Computed values

A two-dimensional crystal of Sn3PbO4 (tin lead oxide) (uniaxial ΔL/L0 = +0.8% along the in-plane direction orthogonal to a shortest lattice vector) was studied in rSCAN (remark: doubtful), where its ionization potential equals 5.76 eV. Within DFT (PBEsol), In4Al2As5Sb (Cm) is found to have a ΔHf of -0.24 eV/atom. Within SevenNet-0 (machine-learned potential), Au (Fm-3m) is found to have a V/N of 18.1 Å³/atom. Measurements on it find a volume of 16.96 Å³/atom (diffraction). monoclinic CuNi2O3 (copper nickel oxide) (C2/m, monoclinic) (uniaxial [001] strain of -2.4%) was studied in DFT (PBEsol), where its length of lattice vector a equals 5.128 Å, its b-axis lattice constant equals 8.869 Å, its unit-cell edge length c equals 4.972 Å, its density equals 7.167 g/cm^3, its mean nearest-neighbor separation equals 1.996 Å and its minimum first-shell coordination distance d_min of Ni equals 1.984 Å.